Computed values

C11H12O5 (P-1); r²SCAN+rVV10; atomic volume: 8 Å³/atom
LuMgAu2 (Fm-3m, cubic); r2SCAN; atomic volume: 20 Å³/atom
K2CoO3 (Cmcm, orthorhombic); r²SCAN+U; atomic volume: 15 Å³/atom
Ba3CdIrO6 (R-3c); r2SCAN; atomic volume: 16 Å³/atom
LiCeUSe4 (Imma, orthorhombic); r²SCAN+rVV10; atomic volume: 30 Å³/atom
RbLiFe2Cl6 (P1, triclinic); r²SCAN+U+rVV10; atomic volume: 26 Å³/atom
Ca2Cr2O7 (C2/m, monoclinic); r²SCAN+U; atomic volume: 14 Å³/atom
La5Ga3 (P4/ncc, tetragonal); r2SCAN; atomic volume: 30 Å³/atom; vs experiment: volume 30.02 Å³/atom (diffraction)
K2AcNpS4 (P2/m, monoclinic); r²SCAN+rVV10; atomic volume: 29 Å³/atom
C8H8Cl2N4 (P-1, triclinic); r²SCAN+rVV10; atomic volume: 10 Å³/atom; vs experiment: volume 10.74 Å³/atom (120 K, diffraction)
Zr2V3Co (R-3m, rhombohedral); r2SCAN; atomic volume: 16 Å³/atom
Ca5Ge2Si (I4/mcm, tetragonal); r2SCAN; atomic volume: 27 Å³/atom
Pt2Ag8Au (C2/m, monoclinic); r2SCAN; atomic volume: 17 Å³/atom
Sr4SnBi (P4/mmm, tetragonal); r2SCAN; atomic volume: 42 Å³/atom
Ca2OBrF (C2/m, monoclinic); r2SCAN; atomic volume: 20 Å³/atom
Ti5VPd4 (P4/mmm, tetragonal); r2SCAN; atomic volume: 15 Å³/atom
MgZrAg2 (P4/mmm); r2SCAN; atomic volume: 19 Å³/atom
Hf4GaC2P (P-6m2, hexagonal); r2SCAN; atomic volume: 16 Å³/atom
TaPd3Au4 (C2/m, monoclinic); r2SCAN; atomic volume: 16 Å³/atom
Li8SbS6 (R-3, rhombohedral); r2SCAN; atomic volume: 17 Å³/atom
FePt12Ga3 (P4/mmm); r2SCAN; atomic volume: 15 Å³/atom
SrCaMn2O6 (I-42m); r²SCAN+U; atomic volume: 11 Å³/atom
Ti4CuO2 (Cmcm, orthorhombic); r2SCAN; atomic volume: 12 Å³/atom
Hg2Mo2O7 (P-1, triclinic); r2SCAN; atomic volume: 15 Å³/atom